Simulation summary

CsKAuCl (#160) was studied in r²SCAN+D4, where its low-frequency dielectric constant equals 5.7.
In experiments on Mg2Y (P63/mmc), the volume is 25.47 Å³/atom (diffraction). Within mBEEF, Mg2Y (Fd-3m) is found to have an average volume per atom of 26.0 Å³ per atom.
ordered AgZn$_{0.5}$Cd$_{0.5}$ (#119) (at the lattice parameters of Ag$_2$ZnIn) was studied in r²SCAN, where its room-temperature resistivity equals 7.2 μΩ-cm.
Within GGA-PBEsol, Ir$_2$MgAl (#123) is found to have a single-crystal elastic constant C13 of 129.5 GPa, a single-crystal elastic constant C33 of 283.8 GPa, a single-crystal elastic constant C44 of 125.5 GPa, a Poisson's ratio (Voigt–Reuss–Hill average) of 0.259, an aggregate compressional wave velocity V$_P$ of 5.117 km/s and a transverse elastic wave velocity in the polycrystal of 2.917 km/s.
ordered PbZnS$_{1.5}$Te$_{0.5}$ (#160) (at the lattice parameters of Cd$_2$Zn$_2$S$_3$Te) was studied in GGA-PBEsol (remark: without LO-TO splitting), where its highest optical phonon frequency at Γ equals 369 cm⁻¹.
ordered Sr$_{0.25}$Ca$_{0.75}$S (#123) (uniaxially strained by +0.75% along [110]) was studied in HSE, where its lowest zone-center optical phonon frequency (negative if imaginary) equals 74.87 cm⁻¹.
Within DFT-LDA, Cr$_3$N$_2$ (#166) is found to have a density of states N(E) averaged over approximately E$_F$ ± 0.2 eV of 1.101 states/eV per atom, a spin polarization ratio near the Fermi energy of 17.71 % and a largest single-site spin moment (m$_{max}$) of 1.995 μB.
Within rSCAN, CSi$_3$ (#187) is found to have a density of states N(E) averaged over approximately E$_F$ ± 0.2 eV of 0.130 states/eV per atom.
ordered MoSSe$_{0.5}$Te$_{0.5}$ (#156) was studied in SCAN, where its density of states N(E) averaged over approximately E$_F$ ± 0.2 eV equals 0.333 states/eV per atom.
As measured, LuTaO4 (P2/c) has a volume of 11.92 Å³/atom (diffraction). Within SCAN, lutetium tantalate (#119) is found to have an average volume per atom of 14.2 Å³ per atom.
In the lab, NiWO4 (P2/c) shows a highest zone-centre phonon of 892 cm⁻¹ (monoclinic wolframite, single crystal, 300 K, polarized Raman scattering). wolframite nickel(II) tungstate was studied in HISS (remark: not the ground state; without LO-TO splitting), where its highest optical phonon frequency at Γ equals 952 cm⁻¹.
Hf$_2$CrN$_3$ (#71) was studied in r²SCAN+rVV10 (remark: doubtful: it includes the strain energy of another functional's geometry), where its formation energy equals -1.58 eV/atom.
BaAgSn (#194) was studied in GGA-PBEsol, where its room-temperature resistivity equals 79.6 μΩ-cm.
Within GGA-PBEsol, Ba$_2$CrSbO$_6$ (#225) (under biaxial strain of -0.75% in the (111) plane) is found to have a lowest zone-center optical phonon frequency (negative if imaginary) of -63.56 cm⁻¹.
Within HSE12s, Cu$_7$Ag (#225) (remark: without LO-TO splitting) is found to have a highest optical phonon frequency at Γ of 232 cm⁻¹.
Within HSE, Y$_2$SiAlC (#123) is found to have a density of states N(E) averaged over approximately E$_F$ ± 0.2 eV of 0.387 states/eV per atom.
Within MACE-MPA-0 (machine-learned potential), Pb4SSeTe2 (R3m) (remark: without LO-TO splitting) is found to have a highest optical phonon frequency at Γ of 211 cm⁻¹.
Cu2MgSiTe4 (I-42m) was studied in GGA-PBEsol, where its reciprocal of the direction-averaged inverse hole effective mass equals 0.199 m_e, its G$_{VRH}$ equals 20.96 GPa, its Hill Young's modulus E$_H$ equals 55.68 GPa, its single-crystal elastic constant C11 equals 72.97 GPa and its single-crystal elastic constant C12 equals 46.87 GPa.
Within TASK, HfRh$_2$Fe (#123) (remark: not the ground state) is found to have a net spin moment of 0.96 μB/atom.
B2S2O9 (C2) was studied in SCAN+rVV10, where its formation energy equals -1.87 eV/atom.
Ni$_4$Au (#12) was studied in PET-OMat-S (machine-learned potential), where its lowest zone-center optical phonon frequency (negative if imaginary) equals 55.01 cm⁻¹.
Within HSE, Al$_2$B$_3$N$_5$ (#160) ((0001) biaxial strain, ε$_∥$ = -2.25%, ε$_⊥$ = 0) is found to have a calculated electronic band gap of 3.72 eV.
Within GGA-PBEsol, ordered RbLiCdSe$_{1.5}$S$_{0.5}$ (#5) is found to have an aggregate compressional wave velocity V$_P$ of 3.090 km/s, a transverse elastic wave velocity in the polycrystal of 1.716 km/s and a Debye temperature from elastic wave velocities of 193.4 K.
Within DFT-LDA, Nb$_{10}$CoRh (#12) is found to have a density of states N(E) averaged over approximately E$_F$ ± 0.4 eV of 0.956 states/eV per atom.